Task: estimate the PBE+D4 result for Ga_Li (site 2 of 2) in Au3Ag3Li2 [P-6m2, hexagonal] (16.7% Ga) (remark: doubtful: the k-mesh, or the interpolation on it, may be too coarse).
Answer: mean density of states in a window of roughly ±0.4 eV centred on EF 0.304 states/eV per atom

Q: What does PBE give for a neutral Al vacancy in zinc-blende AlAs [F-43m] (32-atom cell)?
A: The average displacement of first-nearest-neighbor atoms away from the defect site is -0.099 Å and the maximum host-atom displacement Δr_max is 0.099 Å.

Task: estimate the PBEsol result for PtPd3Se4S4 [P-1, triclinic].
Answer: E_f -0.3 eV atom⁻¹

Task: estimate the r2SCAN result for the rutile VO2 (001) surface [P42/mnm, tetragonal] (4.3 Å film).
Answer: EA 5.1 eV

Q: What does PBEsol give for the thortveitite-type Mg2As2O7 (110) surface [C2/m, monoclinic] (15.3 Å film) (remark: doubtful: the cells may differ in a second way, such as a distortion that only some of them made, so their differences needn't come from the stated change)?
A: The surface energy per unit area is 0.6 J/m².

Task: estimate the PBE result for In3Ta5 [Im-3m, cubic].
Answer: mean density of states in a window of roughly ±0.4 eV centred on EF 0.974 states/eV per atom

Task: estimate the PBE+D3(BJ) result for neutral V_W (site 1 of 4) in W4S7Se [P3m1, trigonal] (48-atom cell).
Answer: average displacement of first-nearest-neighbor atoms away from the defect site 0.002 Å and maximum host-atom displacement Δr_max 0.079 Å

Task: estimate the rev-vdW-DF2 result for MoW3Te8 [Pm, monoclinic].
Answer: E_f -0.1 eV atom⁻¹

Task: estimate the HSE06@PBE result for a 2D sheet of 2H-SnS2 [P-3m1, trigonal] (4 layers).
Answer: calculated smallest direct gap 2.471 eV
In the lab, bulk SnS2 (CdI2 type (C6), P-3m1) shows a smallest direct gap of 2.88 eV (direct transition, optical absorption).

Task: estimate the PBE0 result for a neutral Ir vacancy (site 2 of 2) in a sheet of BiIr2NbS8 (36-atom cell).
Answer: EA 5.1 eV

Q: What does LDA give for a 2D sheet of tungstenite (WS2) [P63/mmc, hexagonal] (1 layer)?
A: The EA is 4.0 eV.
Experiment gives WS2 (R3m) an electron affinity of 3.62 eV (film, 1 layer, inverse photoemission with UPS).

Q: What does PBEsol give for a (110) slab of InAs (about 9 Å thick, with P for the outermost As)?
A: The mean nearest-neighbour distance is 2.561 Å, the vertical height h between the lowest and highest atoms is 6.737 Å and the substituent–host nearest-neighbor distance in the film is 2.545 Å.